rock-salt GaP (Fm-3m), (001) surface, 12.7 Å film by r2SCAN -> density of states within about 0.2 eV of the Fermi energy 0.558 states/eV per atom
AlCu₄Sr₂Ge₃ (C222, orthorhombic), Ni(Cu) (site 3 of 3), 1/12 substitution by HSE06 -> density of states within about 0.4 eV of the Fermi energy 0.354 states/eV per atom
(010) In₃BiS₆ surface (P2₁/m, monoclinic), 3.9 Å thick film by r2SCAN -> ionization energy 6.35 eV
Au2Ag3 (R-3m), (10-11) surface, 9.9 Å film by LDA -> density of states within about 0.2 eV of the Fermi energy 0.313 states/eV per atom
Ga₂Te₅ (I4/m, tetragonal) by r2SCAN -> calculated largest Eg near the Fermi energy 1.304 eV, calculated occupied-unoccupied gap 1.304 eV; vs experimental value: Ga2Te5 (I4/m): smallest direct gap 1.36 eV (film, optical absorption corrected for scattering)
CoK₅PoO₂ (P4/mmm, tetragonal), Te(Po), 1/4 substitution by r2SCAN -> cell parameter a 5.435 Å, c-axis length 8.915 Å, average distance from the dopant site to its 12 nearest neighbors 3.699 Å, change in average atomic volume -0.411 %
(112̄0) Co₂Ir surface (P6̄m2, hexagonal), 6.5 Å thick film by r2SCAN (remark: not the ground state; doubtful) -> γ_surf 2.54 J/m2
Cu₄Pd₈La (C2/m, monoclinic) by r2SCAN+SOC -> density of states within about 0.4 eV of the Fermi energy 0.672 states/eV per atom
(001) Sn₂Co₄YGe₄ surface (I4̄2m, tetragonal), 12.5 Å thick film by HSE06 -> calculated Eg 0.00 eV
Nb₅Ta₂N₇ (P6̄m2, hexagonal) by PBEsol -> c33 817.5 GPa, c44 238.9 GPa, ν_VRH 0.221
GeAs2 (Pbam), sheet, 1 layer by rVV10 -> ionization energy 5.18 eV
InCdTiCl6 (P312), (11-20) surface, 13.2 Å film by HSEsol -> ionization energy 6.61 eV